First-principles data

Experiment gives Na2WO4 (Fd-3m) a volume of 13.59 Å³/atom (298 K, diffraction). DFT-HSE06 predicts that Na$_{2}$WO$_{4}$ (space group No. 227) has an average volume per atom of 13.7 Å³ per atom.